DFT results

compound	symmetry	system	theory	remark	result	experimental value
Ba2Ca(BO3)2	R-3m	-	DFT-r2SCAN	-	density 4.72 g/cm³; cohesive energy 6.33 eV/atom	-
LaFeO4	I41/amd	-	DFT-PBE	-	formation energy -2.12 eV/atom	-
Er2Si2O7	C2/m	-	DFT-r2SCAN	-	density 5.97 g/cm³; energy above competing phases -24 meV/atom	density 5.78 g/cm³ (type C (monoclinic), powder, 293 K, pycnometer)
Rb2PdI5	Cmmm	-	DFT-HSE06	-	theoretical band gap 0.52 eV	-
AuIrF8	C2/m	-	DFT-PBE	-	net magnetic moment 0.00 μB/atom	-
lanthanum oxytelluride (La2O2Te)	I4/mmm	treated as non-magnetic	DFT-r2SCAN	-	volume 22.5 Å³/atom	La2O2Te (I4/mmm): volume 22.13 Å³/atom (diffraction)
copper tungsten selenide (Cu2WSe4)	I-42m	-	DFT-HSE06	-	theoretical least direct gap 2.17 eV	-
Mg4TeSe3	P-6m2	-	r²SCAN+rVV10	-	energy above competing phases 36 meV/atom	-
Ti2FeCo2Sb2	P-4m2	-	DFT-r2SCAN	-	largest atomic moment 2.01 μB; magnetisation 0.25 T; size of the spin polarisation at Fermi level 38 %; lead of parallel spins over the best other order 12.3 meV per magnetic atom	-
Rb2LiFeO4	Cmc21	-	r²SCAN+U	-	net magnetic moment 0.38 μB/atom	-
copper tungsten sulfide (Cu2WS4)	P-42c	-	DFT-r2SCAN	-	theoretical band gap 1.51 eV	Cu2WS4 (I-42m): optical gap 2.1 eV (roughly, at an unstated temperature, by diffuse reflectance, on a powder)
Gd4Pt3Tl4	P-43m	-	DFT-r2SCAN	-	volume 26.9 Å³/atom	-
CuPt3AuS4	P21	-	DFT-PBEsol	-	density 10.46 g/cm³; states at Fermi level 0.04 per eV per atom	-
perchlorate of potash (KClO4)	I41/a	-	DFT-PBE	-	volume 16.3 Å³/atom	KClO4 (Pnma): volume 14.80 Å³/atom (120 K, diffraction)
LaHg2	P6/mmm	-	DFT-PBE	-	net magnetic moment 0.00 μB/atom	-
CsCoCrSe3	Cmcm	-	r²SCAN+rVV10	-	volume 25.2 Å³/atom	-
GdCrRuB6	Imm2	-	DFT-r2SCAN	-	formation energy -0.48 eV/atom	-
NaSmTe2	Fd-3m	-	DFT-PBE	-	volume 33.0 Å³/atom	-
gallium bromide (GaBr3)	P21/c	-	DFT-HSE06	-	theoretical band gap 4.51 eV	-
Zr5HgZn4	R-3m	-	DFT-HSE06	-	theoretical band gap 0.00 eV	-
Cs2AgCrCl6	P-3m1	-	r²SCAN+rVV10	-	net magnetic moment 0.00 μB/atom	-
TlCaF5	P4/mmm	-	DFT-HSE06	-	theoretical least direct gap 3.46 eV	-
VSe4	C2/c	-	DFT-HSE06	-	theoretical least direct gap 1.81 eV	-
La2NiZn5	P21/m	-	DFT-PBE	-	volume 19.6 Å³/atom	-
Bi2Ta3Te5	I-43m	-	r²SCAN+rVV10	-	density 10.82 g/cm³; energy above competing phases 76 meV/atom; cohesive energy 4.52 eV/atom	-
Rb4Th3O8	R-3m	-	DFT-PBE	-	density 5.99 g/cm³; energy above competing phases 146 meV/atom; cohesive energy 5.77 eV/atom	-
LiBa2IO6	Fm-3m	-	DFT-r2SCAN	-	density 6.08 g/cm³; energy above competing phases -43 meV/atom; cohesive energy 4.42 eV/atom	-
ScHSe	P-6m2	-	diffusion Monte Carlo on cohesion (with LDA's fixed nodes, against r²SCAN)	-	correction by diffusion Monte Carlo to the cohesive energy -0.08 eV per atom	-
LaBe2H7	R-3	-	DFT-r2SCAN	-	density 2.98 g/cm³; energy above competing phases 26 meV/atom; cohesive energy 3.09 eV/atom	-
Cs2FeCl4	I4/mmm	-	r²SCAN+U+rVV10	-	density 3.59 g/cm³; energy above competing phases 4 meV/atom	-
UMgCoIr5	P4/mmm	-	DFT-PBE	-	density 17.44 g/cm³; energy above competing phases 54 meV/atom; cohesive energy 6.56 eV/atom; states at Fermi level 0.97 per eV per atom	-
Cr2VO5	Cc	-	r²SCAN+U	the magnetic order is undecided	largest atomic moment 2.44 μB; lead of parallel spins over the best other order 0.2 meV per magnetic atom	-